First-principles data

1. GeSiO$_{4}$ (P$\bar{4}$2$_{1}$m): PBE+D3(BJ) computed lowest direct bandgap 2.791 eV
2. MgSiN2, (110) film, about 10 Å thick (on the ordered crystal's own axes), with Hg for the outermost Mg: LDA computed lowest direct bandgap 2.470 eV
3. (11$\bar{2}$0)-oriented CdZnSeTe surface (R3m), film thickness 15.3 Å: GGA-PBE computed lowest direct bandgap 1.135 eV
4. (11$\bar{2}$0)-oriented Pb$_{2}$SSe surface (P3m1), film thickness 10.1 Å: HSE06 computed lowest direct bandgap 2.035 eV; vs observed: bulk PbS0.5Se0.5 (alloy, Fm-3m): band gap = 0.33 eV (300 K)
5. wurtzite BP (P63mc): HSEsol computed lowest direct bandgap 3.607 eV; vs observed: BP (F-43m): smallest direct gap = 4.25 eV (film, photo- and electroreflectance)
6. 2H-SnS2 (P-3m1), sheet, 2 layers: PBE0@PBE computed lowest direct bandgap 3.246 eV; vs observed: bulk SnS2 (CdI2 type, P-3m1): smallest direct gap = 2.88 eV (single crystal, forbidden direct transitions, optical absorption)
7. La4N2S3 (Pnnm): HSE03 computed lowest direct bandgap 2.329 eV
8. TiO2(B) (C2/m): GGA-PBE computed lowest direct bandgap 2.901 eV; vs observed: TiO2 (anatase, I41/amd): smallest direct gap = 3.5 eV
9. Ba$_{2}$SnPbO$_{6}$ (I4/m): PBE0@PBE (remark: doubtful: differences from other cells or methods may come from unequal k-meshes, smearings or other settings) computed lowest direct bandgap 1.627 eV
10. (010)-oriented BaAg$_{2}$SnS$_{4}$ surface (I222), film thickness 10.7 Å: HSEsol computed lowest direct bandgap 2.196 eV
11. BiSbTe$_{3}$ (P2$_{1}$/m), 2D form, thickness 1 layer: PBE+D3(BJ) computed lowest direct bandgap 1.075 eV
12. (11$\bar{2}$0)-oriented SrCuSb surface (P6$_{3}$/mmc), film thickness 8.9 Å: GGA-PBEsol computed lowest direct bandgap 0.789 eV
13. (010)-oriented monoclinic gallium(III) sulfide surface (Cc), film thickness 9.8 Å: HSE06@PBE computed lowest direct bandgap 2.831 eV; vs observed: bulk Ga2S3 (Cc): band gap = 2.8 eV
14. 4H-gallium selenide: PBE0@PBE computed lowest direct bandgap 2.159 eV; vs observed: GaSe (P63mc): band gap = 3.5 eV (film, 1 layer, 77 K, scanning tunnelling spectroscopy)
15. (100)-oriented Ga$_{3}$AsSb$_{2}$ surface (Imm2), film thickness 8.6 Å: HSE03 computed lowest direct bandgap 1.409 eV
16. (110)-oriented zinc selenide surface, film thickness 15.9 Å: LDA computed lowest direct bandgap 1.462 eV; vs observed: bulk ZnSe (zincblende, F-43m): band gap = 2.7 eV (298 K)